First-principles data

hybrid DFT (HSE06) run on KNaCuAs (P2_1/m), point defect Zn_{Cu}, on 1 of 8 sublattice sites finished: calculated widest band gap in the vicinity of the Fermi level = 1.278 eV, calculated HOMO-LUMO gap = 0.000 eV
HSEsol run on BeHgS2 (R3m), neutral Hg interstitial, 28-atom cell finished: calculated widest band gap in the vicinity of the Fermi level = 1.858 eV, calculated HOMO-LUMO gap = 1.858 eV
hybrid DFT (HSE06) run on lonsdaleite Ge, point defect Fe_{Ge}, on 1 of 48 sublattice sites finished: calculated widest band gap in the vicinity of the Fermi level = 0.819 eV, calculated HOMO-LUMO gap = 0.819 eV
hybrid DFT (HSE06) run on Zr6CI12 (R-3), point defect Cl_{I} (3-fold site), on 1 of 24 sublattice sites finished: calculated widest band gap in the vicinity of the Fermi level = 1.192 eV, calculated HOMO-LUMO gap = 0.645 eV
HISS run on NaBS2 (R-3c), point defect Sb_{S} (2-fold site), on 1 of 24 sublattice sites finished: calculated widest band gap in the vicinity of the Fermi level = 1.827 eV, calculated HOMO-LUMO gap = 1.749 eV, total magnetic moment per cell = 1 Bohr magnetons, largest local spin magnetic moment μ_spin = 0.196 Bohr magnetons
hybrid DFT (HSE06) run on chalcopyrite CuBS2, point defect Co_{Cu}, on 1 of 8 sublattice sites (remark: doubtful) finished: calculated widest band gap in the vicinity of the Fermi level = 1.688 eV [experimental value: CuBS2 (I-42d): optical gap 3.61 eV (at an unstated temperature, by diffuse reflectance, on a powder)]
DD-r2SCANH run on Ga4P2AsSb (P222_1), point defect Sn_{As}, on 1 of 4 sublattice sites (remark: doubtful) finished: calculated widest band gap in the vicinity of the Fermi level = 0.564 eV, total magnetic moment per cell = 0.000 Bohr magnetons, largest local spin magnetic moment μ_spin = 0.000 Bohr magnetons
DFT (r2SCAN) run on SnGa4S7 (Pc) finished: calculated widest band gap in the vicinity of the Fermi level = 2.699 eV, calculated HOMO-LUMO gap = 2.699 eV [experimental value: band gap 3.1 eV]
r2SCANh run on Y3ScIn4N8 (Cm), point defect O_{i}^×, 32-atom host supercell finished: calculated widest band gap in the vicinity of the Fermi level = 2.240 eV, calculated HOMO-LUMO gap = 2.240 eV
PBE0 run on Cs2MgPb (Cmcm), point defect He_{i}^×, 32-atom host supercell finished: calculated widest band gap in the vicinity of the Fermi level = 1.156 eV, calculated HOMO-LUMO gap = 1.156 eV
AM05 run on cubic MgZrF6, point defect Hf_{Zr}, on 1 of 4 sublattice sites finished: calculated widest band gap in the vicinity of the Fermi level = 6.881 eV, calculated HOMO-LUMO gap = 6.881 eV
M05 run on TiSi2-type RuAl2 finished: calculated widest band gap in the vicinity of the Fermi level = 1.571 eV, calculated HOMO-LUMO gap = 1.571 eV [experimental value: band gap 0.3 eV (polycrystal, 95% dense, Arrhenius fit of resistivity above 500 K)]
HSEsol run on Sr2Bi2O5 (Pnma), point defect Sb_{Bi} (site 1 of 2), on 1 of 8 sublattice sites finished: calculated widest band gap in the vicinity of the Fermi level = 3.001 eV, calculated HOMO-LUMO gap = 3.001 eV
TM run on GaAl6NP6 (Cm), point defect Cd_{Al} (site 2 of 6), on 1 of 18 sublattice sites finished: calculated widest band gap in the vicinity of the Fermi level = 0.790 eV, calculated HOMO-LUMO gap = 0.000 eV
DD-RSH-CAM run on SrZrP2O8 (P-1) finished: calculated widest band gap in the vicinity of the Fermi level = 8.490 eV, calculated HOMO-LUMO gap = 8.490 eV
hybrid DFT (HSE06) run on ZnCrPO5 (P-1) finished: calculated widest band gap in the vicinity of the Fermi level = 4.181 eV, calculated HOMO-LUMO gap = 4.181 eV, largest local spin magnetic moment μ_spin = 2.524 Bohr magnetons